DFT results

compound  space group  system  functional  remark  result  measured
Be1 Br1 Cl1  Pbam  -3% uniaxial strain along [001]  GW (G₀W₀@PBE)  -  calculated smallest direct gap 8.450 eV  -
Li2SnMoO6  R-3  -  DFT-HSE06  -  calculated band gap 3.77 eV  -
La1 Lu1 Mg1 O4  I4mm  -  DFT-r2SCAN  -  density 7.601 g/cm³; mean distance to the nearest neighbour 2.054 Å; lattice constant a 3.815 Å; lattice constant c 12.07 Å; mean distance from the Lu site to its 9 nearest neighbours 2.539 Å  -
actinium mononitride  P6_3mc  +1.5% biaxial strain in the (0001) plane  DFT-PBEsol  -  volume 24.3 Å³ per atom  -
MgZnO2  R3m  at 6 GPa  DFT-PBE  -  volume 11.7 Å³ per atom  -
monoclinic indium(II) selenide  C2/m  at 1 GPa  PBE+D3(BJ)  without LO-TO splitting  highest zone-center phonon 215 cm⁻¹  InSe (gamma (layered), R3m) at ambient pressure: highest zone-centre phonon 227 cm⁻¹ (Raman)
sodium bismuth disulfide  R-3m  +1.6% biaxial strain in the (0001) plane  DFT-PBEsol  -  volume 23.9 Å³ per atom  -
Co1 F4 Ni1  Cmmm  +3.6% shear strain between [001] and [010]  DFT-PBEsol  -  magnetic moment 0.17 μB per atom  -